We ran B3LYP on rock-salt AgBr [Fm-3m] and found that its calculated E$_{gap}$ is 2.3 eV. Experiment gives it a band gap of 2.7 eV (indirect).
When the barium tantalum oxide Ba$_{5}$Ta$_{4}$O$_{15}$ [P$\bar{3}$m1, no. 164] is calculated with HSEsol, the calculated E$_{gap}$ is 4.5 eV. Measurements on Ba5Ta4O15 (P-3m1) find an optical gap of 3.97 eV (hexagonal layered perovskite, powder, 298 K, UV-vis diffuse reflectance).
We ran HSEsol on orthorhombic GdAlO$_{3}$ and found that its calculated E$_{gap}$ is 6.9 eV. In the lab, it shows an optical gap of 7.08 eV (host exciton energy).
When antifluorite K$_{2}$S (after r2SCAN+rVV10 structural relaxation) is calculated with QSGW with the vertex, the calculated E$_{gap}$ is 4.6 eV.
We ran OFR2 on spinel CdCr$_{2}$Se$_{4}$ [Fd$\bar{3}$m, no. 227] and found that its calculated E$_{gap}$ is 0.6 eV. In experiments on it, the optical gap is 1.32 eV (spinel, absorption edge).
We ran an optimally tuned hybrid with spin-orbit coupling on Bi2ZnB2O7 [Pba2] (on the r2SCAN structure) and found that its calculated E$_{gap}$ is 4.0 eV. Measurements on Bi2ZnB2O7 (phase not stated) find a band gap of 3.03 eV.
When PtSe2 [P-3m1] is calculated with HSEsol, the calculated E$_{gap}$ is 0.2 eV. In experiments on PtSe2 (1T, P-3m1), the band gap is 0.62 eV (film, bilayer, scanning tunneling spectroscopy).
We ran G0W0@r2SCAN, plus r2SCAN's shift by spin-orbit coupling on the cadmium phosphide CdP$_{4}$ [P2$_{1}$/c, no. 14] (structure relaxed at the r²SCAN level) and found that its calculated E$_{gap}$ is 1.1 eV. As measured, it has an optical gap of 1.0 eV (monoclinic, polycrystal, 300 K, optical absorption edge).
We ran G0W0@r2SCAN on Na$_{2}$CdGe$_{2}$Se$_{6}$ [Cc, no. 9] (after r2SCAN+rVV10 structural relaxation) and found that its calculated E$_{gap}$ is 3.0 eV.
We ran B3LYP on Hg$_{7}$InS$_{6}$Cl$_{5}$ [P$\bar{1}$, no. 2] (after r2SCAN+rVV10 structural relaxation) (remark: it relaxed far from the starting structure) and found that its calculated E$_{gap}$ is 2.8 eV. In the lab, Hg7InS6Cl5 (triclinic) shows a band gap of 2.54 eV.
We ran r2SCAN0 on chalcopyrite-type ZnSnSb$_{2}$ and found that its calculated E$_{gap}$ is 1.4 eV. When ZnSnSb2 (I-42d) is measured, the band gap is 0.4 eV.
We ran B3LYP on perovskite KCuF3 [I4/mcm] and found that its calculated E$_{gap}$ is 4.3 eV.
When the barium zinc vanadium oxide Ba$_{2}$ZnV$_{2}$O$_{8}$ [P2$_{1}$/c, no. 14] (structure relaxed at the r²SCAN level) is calculated with r2SCANh, the calculated E$_{gap}$ is 4.8 eV.
When Sr2YbNbO6 [P21/c] is calculated with revPBE, the calculated E$_{gap}$ is 0.0 eV.
When KAsSe$_{2}$ [Cc, no. 9] (after r2SCAN+rVV10 structural relaxation) is calculated with G0W0@HSE06, the calculated E$_{gap}$ is 3.0 eV.
When bytízite (Cu$_{3}$SbSe$_{3}$) (structure relaxed at the r²SCAN level) is calculated with DD-r2SCANH with spin-orbit coupling, the calculated E$_{gap}$ is 1.1 eV. Experiment gives it an optical gap of 0.95 eV (roughly, from a Tauc plot for an indirect gap, at room temperature, by optical absorption, on a powder).
When the cesium silver fluoride Cs$_{2}$AgF$_{4}$ [Cmce, no. 64] (structure relaxed at the r²SCAN level) is calculated with HSE06, the calculated E$_{gap}$ is 2.4 eV. In the lab, Cs2AgF4 (phase not stated) shows an optical gap of 2.2 eV (optical absorption).
When Cs$_{2}$SnI$_{6}$ double perovskite (after r2SCAN+rVV10 structural relaxation) is calculated with mTASK, the calculated E$_{gap}$ is 1.0 eV.
We ran optB88-vdW on Er$_{2}$CdS$_{4}$ spinel (remark: 4f levels left out) and found that its calculated E$_{gap}$ is 1.1 eV. Experimentally, Er2CdS4 (Fd-3m) has an optical gap of 1.8 eV (spinel, approximate, optical absorption).
We ran LC-ωPBE on the potassium gallium tin selenide KGaSnSe$_{4}$ [I222, no. 23] (after r2SCAN+rVV10 structural relaxation) and found that its calculated E$_{gap}$ is 7.4 eV. Experimentally, KGaSnSe4 (γ, cubic, Pa-3) has a band gap of 2.1 eV.
When Na$_{2}$In$_{2}$GeS$_{6}$ [Cc, no. 9] is calculated with r2SCAN+rVV10, the calculated E$_{gap}$ is 2.7 eV. Measurements on it find a band gap of 3.17 eV (powder, 298 K, UV-vis diffuse reflectance).
We ran DD-r2SCANH with spin-orbit coupling on zinc-blende ZnSe [F$\bar{4}$3m, no. 216] (structure relaxed at the r²SCAN level) and found that its calculated E$_{gap}$ is 2.7 eV. As measured, ZnSe (F-43m) has a band gap of 2.8 eV (bulk).
When K2Ce(PO4)2 [I41/amd] is calculated with r2SCAN+rVV10, the calculated E$_{gap}$ is 1.9 eV. When K2Ce(PO4)2 (P21/c) is measured, the band gap is 2.46 eV (optical absorption).
We ran HSEsol on calcium ferrite-type SrIn$_{2}$O$_{4}$ and found that its calculated E$_{gap}$ is 3.6 eV. Measurements on it find a band gap of 3.67 eV (orthorhombic, powder, diffuse reflectance).